Computed values

Crystal & Space group & Case & Functional & Remark & Result & experiment \\
\hline
AlGaO3 & Pna21 & - & r²SCAN & - & formation energy -2.68 eV/atom & - \\
LuTlO2Cl2 & P21/m & - & r2SCAN+rVV10 & - & net magnetization 0.00 Bohr magnetons per atom & - \\
AuCa & Pm-3m & - & PBE & - & formation energy -0.79 eV/atom & - \\
Ga4SbAs3 & P2221 & - & r2SCAN+rVV10 & - & net magnetization 0.00 Bohr magnetons per atom & - \\
NaVN2 & P41212 & - & r²SCAN & - & volume 13.7 Å³/atom & - \\
BeCdO2 & Pna21 & - & r2SCAN+rVV10 & - & electron effective mass for density of states calculations 0.34 mₑ; lightest principal electron mass 0.31 mₑ; largest principal value of the conduction-band effective mass tensor 0.38 mₑ; splitting between the lowest and next conduction bands at the conduction band minimum 3.42 eV; hole density-of-states effective mass 4.16 mₑ; smallest principal effective mass of holes 0.96 mₑ & - \\
Si: silicon with 1 Cu and 1 Li added, in charge state +1, structure 62d8dd & - & - & our DFT code (PBEsol) & - & energy relative to the starting structure -1.46 eV & - \\
AlMgLiO3 & C2/m & - & r²SCAN & - & volume 8.4 Å³/atom & - \\
InLuBaTe4 & Pnma & - & HSE06 & - & theoretical E_g (direct) 1.19 eV & - \\
NiZr & Pm-3m & no spin & r²SCAN & - & volume 16.3 Å³/atom & NiZr (Cmcm): volume 16.65 Å³/atom (diffraction) \\
RhBa & P63/mmc & - & PBE & - & ρ 6.54 g cm⁻³; decomposition energy ΔE_d (compound minus competing phases) -38 meV/atom; energy of cohesion 3.97 eV/atom; Fermi-level density of states 0.64 per eV per atom & - \\
Zn3PbLi2Cl12 & P2/m & - & rev-vdW-DF2 & - & formation energy -1.30 eV/atom & - \\
LaPb2O3I & P21/m & - & HSE06+D3 & - & theoretical E_g (direct) 3.26 eV; ρ 8.09 g cm⁻³; decomposition energy ΔE_d (compound minus competing phases) 20 meV/atom & - \\
CrB-type ZrAl & Cmcm & (130) surface & r²SCAN & - & vacuum work function 4.09 eV & - \\
cation-first junction between MgCd3Se4 and underlying GaIn3As4 held at +1% strain & - & - & our DFT code (r2SCAN) & positive if it keeps its carrier in the second material & valence band offset 1.31 eV; CBM offset 0.135 eV & - \\
2H-CoBaO3 & P63/mmc & - & r2SCAN+U & the magnetic order is undecided & largest local moment 0.97 μB; magnetization 0.18 T; FM stabilisation energy against the most favourable competing order 0.0 meV per magnetic atom & ordered moment 0.53 μB (hexagonal, chains of face-sharing CoO6 octahedra, for Co, neutron powder diffraction) \\
surface of HO–Si–Si(O)–OH dimers at a strain of +0.5% & - & - & VASP (PBE, initial state) & - & O 1s BE shift -0.27 eV; Si 2p core-level shift of the right atom 0.51 eV & - \\
Cd3O2Cl2 & P21/c & - & HSE06 & - & theoretical energy gap 2.59 eV & - \\
Si–O–Si(NH) dimer terminated by H2N (left) and Cl (right) and strained by +0.5% & - & - & VASP (PBE, initial state) & - & left-atom Si 2p BE shift 0.60 eV; Si 2p core-level shift of the right atom 1.02 eV & - \\
CdSeO4 & Cmcm & - & r²SCAN & - & net magnetization 0.00 Bohr magnetons per atom & - \\
4H-SiC epilayer (10 µm, 1E16 cm⁻³ doping) & - & - & Band-to-band tunnelling model with HSE06 gap and PBE momentum matrix elements & an upper limit & log10 of the tunneling current density at breakdown -20 A/cm² & - \\
CuInSe2 doped to 10^20.7 cm⁻³ with zinc and prepared at a growth temperature of 950 °C, a copper share of 1 and an anion share of 0.85 & - & - & HSE with 33% exact exchange & - & log10 hole carrier concentration (cm-3) 20.03; acceptor transition level relative to the VBM 0.0386 eV; log₁₀(solubility/cm⁻³) 21.15; supersaturation of the dopant -0.112 eV & - \\
ZrO2: monoclinic ZrO2 with 2 N and 3 H added, in charge state +1, structure 2ee10f & - & - & our DFT code (PBEsol) & - & energy relative to the starting structure 0.76 eV & - \\
Mg2TlRbF6 & Fm-3m & - & r²SCAN & - & volume 13.5 Å³/atom & - \\
TiPd & P4/mmm & (110) surface & r2SCAN+rVV10 & - & surface energy γ 2.20 J/m^2 & - \\
MoSBr & F-43m & - & r²SCAN & - & net magnetization 0.00 Bohr magnetons per atom & - \\
alpha-alane (AlH3) & - & - & HSE06 & - & theoretical energy gap 3.51 eV & optical gap 3.72 eV (powder, UV-vis diffuse reflectance absorption edge) \\
AlLiSi2N4 & I-4 & (103)-oriented surface & r²SCAN & may be polar & surface energy γ 2.88 J/m^2 & - \\
Pr2ScPt2 & Immm & - & r²SCAN & - & ρ 9.67 g cm⁻³; decomposition energy ΔE_d (compound minus competing phases) 69 meV/atom; Fermi-level density of states 1.00 per eV per atom & - \\
ceria (CeO2) & - & - & r²SCAN & - & hole self-trapping energy 0.08 eV; STH level depth 0.76 eV & - \\
GaAuPt2 & P4/mmm & (103)-oriented surface & r²SCAN & - & surface energy γ 1.28 J/m^2 & - \\
α-As2Se3 & - & - & r2SCAN+rVV10 & - & net magnetization 0.00 Bohr magnetons per atom & - \\